DFT results

trirutile Ta2VO6 / GGA-PBE / atomic volume 11.7 Å³/atom; vs experiment: volume 11.05 Å³/atom (diffraction)
AlB2-type zirconium diboride / GGA-PBE / atomic volume 10.2 Å³/atom; vs experiment: volume 10.18 Å³/atom (diffraction)